Computed values

ordered Zr<sub>0.5</sub>Hf<sub>0.5</sub>O<sub>2</sub> (Pnc2) (on the lattice of ZrTiO4) was studied in DFT-HSE06, where its computed min. direct gap equals 6.274 eV. ordered CdS<sub>0.5</sub>Se<sub>0.5</sub> (P3m1) was studied in DFT-PBEsol (remark: without LO-TO splitting), where its highest Γ-point phonon frequency equals 264 cm^-1. Within DFT-PBEsol, Ta2MoCN2 (P-6m2) is found to have a formation energy per atom of -0.79 eV per atom. Within DFT-PBE, SrRuO<sub>3</sub> (P4/mbm) is found to have a computed E<sub>gap</sub> of 0.00 eV. As measured, SrRuO3 (Pnma) has a band gap of 0 eV (a metal, no gap). Within DFT-PBEsol, akimotoite (MgSiO3) (R-3) (+2% uniaxial strain along [0001]) is found to have a ΔE vs. the undeformed cell of 3.489 meV/atom and a stress along the uniaxial loading direction (positive for tension) of 6.329 GPa. Within AM05, ordered Ge<sub>0.5</sub>Si<sub>0.5</sub>C (P6<sub>3</sub>mc) (remark: doubtful: it includes the strain energy of another functional's geometry) is found to have a total energy with respect to the P3m1 configuration with 25% unlike-atom pairs of -5.821 meV/atom. Within DFT (LDA), RbSnBr<sub>3</sub> (Pm-3m) (at 2 GPa) (remark: doubtful) is found to have a G<sub>VRH</sub> of 10.74 GPa, a Hill-averaged Young's modulus of 29.18 GPa, an elastic stiffness c11 of 82.83 GPa, an elastic stiffness c12 of 10.30 GPa, an elastic stiffness c44 of 3.20 GPa and a Hill-averaged Poisson ratio of 0.359. ordered Sc<sub>0.5</sub>Ga<sub>0.125</sub>Al<sub>0.375</sub>N (Pm) (-2% uniaxial strain along [100]) was studied in DFT-PBEsol, where its hole effective mass (harmonic mean over directions) equals 0.293 m₀, its ΔE vs. the undeformed cell equals 5.430 meV/atom and its stress along the uniaxial loading direction (positive for tension) equals -8.675 GPa. SnZrSiO<sub>6</sub> (P2) was studied in DFT-PBE (remark: doubtful), where its hole effective mass (harmonic mean over directions) equals 3.140 m₀. CaMg<sub>2</sub>Bi<sub>2</sub> (P-3m1) was studied in DFT-PBEsol, where its volume per atom equals 29.5 Å3/atom. In experiments on CaMg2Bi2 (P-3m1), the volume is 29.76 Å³/atom (diffraction). Ru2Ir5Co5 (P3m1) (+3% biaxial strain in the (10-10) plane) was studied in DFT-PBEsol, where its electronic DOS in a window of about ±0.4 eV centered on the Fermi energy equals 1.231 states/eV per atom, its spin polarisation near the Fermi level equals -3.82 %, its highest spin moment of any atom equals 1.793 Bohr magnetons, its ΔE vs. the undeformed cell equals 37.46 meV/atom and its mean in-plane stress σ<sub>∥</sub> (positive = tensile) equals 14.84 GPa. Within AM05, LaYO<sub>3</sub> (P-3m1) is found to have a hole effective mass (harmonic mean over directions) of 8.176 m₀. PbSiGe<sub>2</sub> (Pmm2) (+4.5% uniaxial strain along [100], other dimensions held) was studied in LAK (remark: doubtful), where its electronic DOS in a window of about ±0.2 eV centered on the Fermi energy equals 0.059 states/eV per atom. Within DFT-r2SCAN, InGaAsBi (Pmm2) (remark: doubtful) is found to have an electronic DOS in a window of about ±0.2 eV centered on the Fermi energy of 0.050 states/eV per atom. Mo<sub>2</sub>CoS<sub>4</sub> (C2/m) (+2% biaxial strain in the (010) plane, other dimensions held) was studied in GFN1-xTB (tight binding), where its electronic DOS in a window of about ±0.2 eV centered on the Fermi energy equals 0.765 states/eV per atom, its ΔE vs. the undeformed cell equals 9.375 meV/atom and its mean in-plane stress σ<sub>∥</sub> (positive = tensile) equals 4.347 GPa. Within PBE+D3(BJ), 3R-GaSe (+2% biaxial strain in the (0001) plane) (remark: without LO-TO splitting) is found to have a highest Γ-point phonon frequency of 301 cm^-1. In experiments on unstrained GaSe (γ, R3m), the highest zone-centre phonon is 307.4 cm⁻¹ (single crystal, 298 K, A1 mode, Raman scattering). Within HSE06@PBE, ordered In<sub>1.5</sub>Ga<sub>0.5</sub>O<sub>3</sub> (R3) (+1.2% uniaxial strain along [0001]) is found to have a computed E<sub>gap</sub> of 2.65 eV. Within CHGNet 0.3.0 (machine-learned potential), YSc<sub>2</sub>Al<sub>2</sub>N<sub>5</sub> (R3m) (at 1.5 GPa) is found to have a volume per atom of 10.9 Å3/atom. Within DFT-r2SCAN, TiNbRu2 (Pmma) is found to have an electronic DOS in a window of about ±0.2 eV centered on the Fermi energy of 0.600 states/eV per atom. Within DFT (LDA), rock-salt HfN (Fm-3m) (remark: doubtful: it includes the strain energy of another functional's geometry) is found to have a structural energy difference relative to the P63/mmc form of -30.25 meV/atom. Within DFT-PBE, AuCu3-type YIn3 (Pm-3m) is found to have a bulk modulus B<sub>0</sub> of 54 GPa. Within DFT-PBE, HgV<sub>2</sub>P<sub>4</sub>O<sub>14</sub> (P-1) is found to have a net spin moment of 0.11 μ_B/atom. Within DFT-PBE, ordered GaAs<sub>0.5</sub>P<sub>0.5</sub> (P2<sub>1</sub>/m) is found to have a formation energy per atom of -0.24 eV per atom. In<sub>4</sub>Al<sub>4</sub>NP<sub>7</sub> (Cm) was studied in DFT-PBE (remark: doubtful: the result may have an error that comes from the set-up or the analysis), where its mean distance between the In site and its first-shell neighbors equals 2.490 angstrom.